Task: estimate the r²SCAN result for CaAgCoAs2 (space group No. 119) ((001)-plane biaxial strain: -1%).
Answer: theoretical VBM–CBM gap 0.00 eV

Measurements on unstrained Ga2PAs (alloy, F-43m) find a band gap of 2.0 eV (300 K).
Q: What does HSE06@PBE give for CuAu-ordered Ga2PAs (space group No. 115) (uniaxial [001] strain of -0.5%)?
A: The theoretical VBM–CBM gap is 1.86 eV.

Task: estimate the HSE06@PBE result for Ge2SbS2I3 (space group No. 63).
Answer: theoretical VBM–CBM gap 1.37 eV

Q: What does PBE0@PBE give for defect chalcopyrite CdAl2Te4 (uniaxial [100] strain of +2%, laterally clamped)?
A: The theoretical VBM–CBM gap is 2.87 eV.

In experiments on MoSSe (Janus 1H monolayer, P3m1), the optical gap is 1.75 eV (monolayer, 77 K, photoluminescence).
Task: estimate the LDA result for MoSSe (space group No. 186) (+2.25% equibiaxial strain in (0001), other strain components zero).
Answer: theoretical VBM–CBM gap 0.62 eV

As measured, unstrained BaZr0.5Sn0.5O3 (alloy, Pm-3m) has a band gap of 4.2 eV (UV-vis diffuse reflectance at room temperature).
Q: What does HSE06@PBE give for Ba2ZrSnO6 (space group No. 123) (cell parameters taken from Pb2ZrSnO6)?
A: The theoretical VBM–CBM gap is 5.13 eV.

Q: What does LDA give for Si7C6Ge (space group No. 44) (uniaxial [001] strain of -0.8%)?
A: The theoretical VBM–CBM gap is 0.00 eV.

Task: estimate the LDA result for WMoS3Se (space group No. 156).
Answer: theoretical VBM–CBM gap 0.69 eV